[rVV10] C8H6BrN3O2 (P-1, No. 2), at 4 GPa: calculated minimum direct energy gap = 2.650 eV
[BLYP] MnAg3 (Pm-3m, No. 221) (remark: not the ground state): cell volume per atom = 19 Å3/atom
[DFT-PBEsol] W3MoSi8 (Cmmm), +1.2% biaxial strain in the (010) plane: cell volume per atom = 14 Å3/atom
[DD-r2SCANH] hexagonal germanium dioxide, -2% axial strain in the [0001] direction: calculated minimum direct energy gap = 7.567 eV [experimental value: unstrained GeO2 (hexagonal, quartz type, P3121): band gap = 6.6 eV]
[MACE-MPA-0 (machine-learned potential)] Pd4PtSe (C2/m, No. 12): cell volume per atom = 16 Å3/atom
[MACE-MPA-0 (machine-learned potential)] Nb2NiAl3 (R-3m, No. 166): B_0 = 162 GPa
[SevenNet-0 (machine-learned potential)] Fe4AuGeC2 (P-6m2, No. 187): B_0 = 191 GPa
[OFR2] PtWS4 (R-3m, No. 166): calculated bandgap energy = 0.0 eV
[DFT-PBEsol] IrGe (P213): DOS within ~0.2 eV of E_F = 0.163 states/eV per atom
[PBEsol+SOC] SrReTeO6 (P312, No. 149): magnetic moment = 0.1 μB per atom
[DFT (r2SCAN)] BiPOS2 (P4/nmm, No. 129), at 2 GPa: calculated bandgap energy = 0.0 eV
[r2SCAN+D3(BJ)] TeAs2 (P-3m1, No. 164), +1.5% axial strain in the [1-100] direction: cell volume per atom = 25 Å3/atom
[SevenNet-l3i5 (machine-learned potential)] CuTiF6 (copper(II) hexafluorotitanate) (P-31c, No. 163): frequency of the lowest Γ-point optical mode (negative values denote imaginary frequencies) = -116.2 cm^-1
[DFT (r2SCAN)] MgCuSSe (R3m, No. 160): cell volume per atom = 22 Å3/atom
[OFR2] PtV2Se6 (C2/m, No. 12), FM ordering: magnetic moment = 0.2 μB per atom
[vdW-DF2] In2CO (R-3m, No. 166), under biaxial strain of +1.6% in the (0001) plane, other dimensions fixed: DOS within ~0.2 eV of E_F = 0.158 states/eV per atom
[hybrid DFT (HSE06)] β-MoSi2 (P6222), +1.6% biaxial strain in the (10-10) plane, other dimensions held: mean nearest-neighbor separation = 2.577 angstrom, minimum first-shell coordination distance d_min of Mo = 2.586 angstrom, longest Mo bond length in the first coordination shell = 2.695 angstrom
[DFT (r2SCAN)] wurtzite InAs (P63mc), +1% uniaxial strain along [0001]: cell volume per atom = 29 Å3/atom [experimental value: unstrained InAs (F-43m): volume = 27.79 Å³/atom (diffraction)]
[PET-OMAD-S (machine-learned potential)] In2Ga2PSb3 (P4mm): cell volume per atom = 25 Å3/atom
[DFT-PBEsol] CoNi2Ga (P4/mmm): cell volume per atom = 11 Å3/atom
[hybrid DFT (HSE06)] Pb2SnZnS4 (Pm, No. 6), at 4 GPa: electron effective mass m* = 0.44 m₀
[DFT-PBEsol] Ba4ZrTaRu2O12 (R-3m), -1% biaxial strain in the (0001) plane: largest single-site spin moment (m_max) = 0.868 μ_B, energy difference ΔE with respect to the unstrained lattice = 1.969 meV per atom, average in-plane normal stress (+ tensile, − compressive) = -2.268 GPa
[DFT-PBEsol] NbCo3Si2 (P4/mmm), on the lattice of NbCo3Al2: mean nearest-neighbor separation = 2.422 angstrom, ⟨d⟩ from the Si site to its 8 NNs = 2.384 angstrom
[DFT (r2SCAN)] HfAgSi2 (P4/nmm): DOS within ~0.2 eV of E_F = 0.383 states/eV per atom, modulus of rigidity (Hill average) = 75.41 GPa, E_VRH = 189.3 GPa, elastic modulus C11 = 225.4 GPa, elastic modulus C12 = 114.6 GPa, elastic modulus C13 = 83.42 GPa
[r2SCAN-L] NbW2S5Se (P3m1, No. 156): DOS within ~0.2 eV of E_F = 0.472 states/eV per atom
[hybrid DFT (HSE06)] chalcopyrite cadmium silicon phosphide: calculated minimum direct energy gap = 2.029 eV [experimental value: smallest direct gap = 2.75 eV (chalcopyrite, 300 K, electroreflectance)]
[optB86b-vdW] CdHgZn2Te4 (Cm, No. 8), under biaxial strain of +1% in the (001) plane, other dimensions fixed: calculated bandgap energy = 0.2 eV
[hybrid DFT (HSE06)] Sr2CdAsSb (Cmc2_1, No. 36): calculated minimum direct energy gap = 1.045 eV
[rev-vdW-DF2] Zr4SnS10 (C2/m, No. 12): cell volume per atom = 23 Å3/atom
[PET-OMat-S (machine-learned potential)] γ-MoC (P-6m2): cell volume per atom = 10 Å3/atom
[WC] CoGe2 (cobalt digermanide) (I4/mcm, No. 140): cell volume per atom = 14 Å3/atom
[DFT (r2SCAN)] Zr3AlS (Cmcm): cell volume per atom = 20 Å3/atom